Simulation summary

Calculations on Sr2PdHg in Fm-3m, #225 with r2SCAN+rVV10 yield a heat of formation of -0.51 eV atom⁻¹.
Calculations on La5Pb3As in P63/mcm with r2SCAN yield a V/N of 33.4 A^3/atom.
Measurements on LaSc3(BO3)4 (Cc) find a volume of 11.10 Å³/atom (diffraction). Calculations on beta-LaSc3(BO3)4 in R32 with HSE06 yield a V/N of 11.1 A^3/atom.
Calculations on Sn2SeS in P21/c (temperature: 300) with r2SCAN+rVV10 yield a largest principal value of the r2SCAN BTE lattice thermal conductivity tensor at room temperature of 2.38 W/m-K, an isotopically pure average lattice thermal conductivity at room temperature (r2SCAN, BTE) of 1.62 W/m-K, a relative weight of four-phonon processes in the scattering of heat-conducting phonons at room temperature (r2SCAN Boltzmann transport) of 10.0 %, a phonon mean free path at 50% cumulative lattice thermal conductivity at room temperature (BTE, r2SCAN) of 21.1 nm, a lattice contribution to the thermal conductivity along a at room temperature (Boltzmann transport, r2SCAN functional) of 2.38 W/m-K and a κL along b at room temperature (r2SCAN, phonon BTE) of 1.33 W/m-K.
With Boltzmann equation in r2SCAN+rVV10, we obtain for Gd3AlO in Pm-3m, #221 an off-diagonal share of the lattice thermal conductivity at room temperature from r2SCAN Boltzmann transport of 1.09 % and a mean relative spectral width of the phonon modes at room temperature from Boltzmann transport theory at the r²SCAN level of 0.68 %.
With r2SCAN+rVV10, we obtain for Cu2ZnGeTe2Se2 in C2, #5 a bulk modulus B of 64 GPa.
With r2SCAN, we obtain for Co20Al3B6 in Fm-3m, #225 a V/N of 9.7 A^3/atom.
With r2SCAN+rVV10, we obtain for the (11-20) surface of SrZnOSe in P63mc a surface energy σ of 0.79 J m-2.
With r2SCAN, we obtain for PdTe2 in P-3m1, #164 a Fermi velocity (RMS average) of 7.82 10⁵ m/s, an ωp (E ∥ a) of 5.76 eV, a plasma frequency along the b axis of 5.76 eV, a c-axis plasma frequency of 5.26 eV and an in-plane ⟨ωp⟩ (r2SCAN) of 5.76 eV.
Calculations on the (110) surface of TiPd2Al3 in P4/mmm with r2SCAN yield an electron work function of 4.62 eV.
Calculations on KPtAg in Imma, #74 with r2SCAN+rVV10 yield a net magnetic moment μ of 0.00 μB per atom.
Calculations on Tm2S3 in Pnma with HSE06 (remark: 4f levels left out) yield a calculated direct band gap of 1.35 eV.
Calculations on SrCu3O4 in Cmmm with r2SCAN+U yield a V/N of 13.3 A^3/atom.
Calculations on BaCrReO6 in P312, #149 with r2SCAN yield a frequency of the lowest Γ-point optical mode of 87 1/cm.
With rev-vdW-DF2, we obtain for Ba3InN in C2/m, #12 a V/N of 34.9 A^3/atom.
Calculations on Ag2TeSe2 in C2/m, #12 with r2SCAN+rVV10 yield a net magnetic moment μ of 0.00 μB per atom.